| Formula | Space group | Method | Result | experiment |
|---|---|---|---|---|
| ScLa3S6 | Pnnm | HSE06 hybrid DFT | volume 23.5 Å³ per atom | - |
| alpha-AuSe | C2/m | rev-vdW-DF2 | volume 23.7 Å³ per atom | volume 23.11 Å³/atom (diffraction) |
| Ni2SrGe2 | I4/mmm | Meep, on r2SCAN | extinction ratio of the wire-grid polariser at a wavelength of 193 nm 18.9 dB; transmittance of the wire-grid polariser at a wavelength of 193 nm 27 % | - |
| GdCu4In | F-43m | r2SCAN meta-GGA | bulk modulus 114 GPa | - |
| In3Pd2(01-11) surface | P-3m1 | r2SCAN+rVV10 | WF 4.28 eV | - |
| CuHf2Si4(1 3 1) surface | Cmcm | r2SCAN meta-GGA | γ_surf 1.90 J/m2 | - |
| Sn2Zn2Sb3P | C2 | r2SCAN+rVV10 | modulus of elasticity in shear 30 GPa; Young's modulus E 77 GPa | - |
| In4CdSb4S | I-4 | r2SCAN with spin-orbit coupling | signed inversion gap at the r2SCAN level (positive if normal, negative if inverted) 0.12 eV | - |